Compound & Space group & System & Method & Remark & Average volume per atom [Å^3/atom] & measured \\
\hline
NiTiHf2Si4 & Pmm2 & - & GGA-PBEsol & - & 15.1 & - \\
NiZr2GeSi & C2/m & +1.2% biaxial strain in the (001) plane & GGA-PBEsol & - & 16.3 & - \\
Rb2SiH6 & Fm-3m & -1% biaxial strain in the (111) plane & PET-OMAD-S (machine-learned potential) & - & 14.0 & - \\
As4Te2S & R-3m & - & vdW-DF-cx & - & 23.7 & - \\
Zn2Hg4CdBeTe8 & Cm & at 1 GPa & r²SCAN & - & 31.3 & - \\
Mo15Ta & Pm-3m & +1% biaxial strain in the (001) plane & HSE12 & - & 15.7 & - \\
rock salt YSe & - & - & WC & - & 23.1 & volume 23.76 Å³/atom (diffraction) \\
TiV4C5 & R-3m & - & r2SCAN+D3(BJ) & - & 9.0 & - \\
Ga6Co5 & Immm & +1% uniaxial strain along [100] & PET-OMat-S (machine-learned potential) & - & 12.8 & - \\
CdAg2SiSe2Te2 & Fmm2 & -1% biaxial strain in the (001) plane & GGA-PBEsol & - & 27.5 & - \\
SnNiCo2 & P4/mmm & - & r²SCAN & - & 13.0 & - \\
Hf4B2GeZn & P-6m2 & - & mBEEF & - & 16.8 & - \\
PbAl2MnO6 & R3 & - & HISS & not the ground state & 10.2 & - \\
half-Heusler BiNiEr & - & - & GGA-PBEsol & - & 21.7 & - \\
NiPdTi2Si4 & Pm & - & r2SCAN+rVV10 & - & 13.5 & - \\
Cu2NiSn3 & Cmmm & - & PET-OMat-S (machine-learned potential) & - & 18.8 & - \\
ThOF2 & Pmmn & - & r²SCAN & - & 12.6 & - \\
tetragonal PbCsBr3 & - & -1% uniaxial strain along [001] & r²SCAN & - & 40.6 & unstrained PbCsBr3 (Pnma): volume 39.83 Å³/atom (diffraction) \\
Pt5S8Se2 & P-3m1 & at 1 GPa & rev-vdW-DF2 & - & 18.1 & - \\
Al2Ru & I4/mmm & - & SCAN & - & 13.5 & - \\
HfAg2Rb2Te4 & C2/m & - & r²SCAN & - & 32.1 & - \\
CH2ClI & Pna2_1 & - & rVV10 & - & 19.2 & volume 20.71 Å³/atom (180 K, diffraction) \\
rutile TiO2 & P4_2/mnm & - & GGA-PBEsol & - & 10.3 & volume 10.41 Å³/atom (diffraction) \\
Li2NaKRb4Te4 & I-42m & - & GGA-PBEsol & - & 36.0 & - \\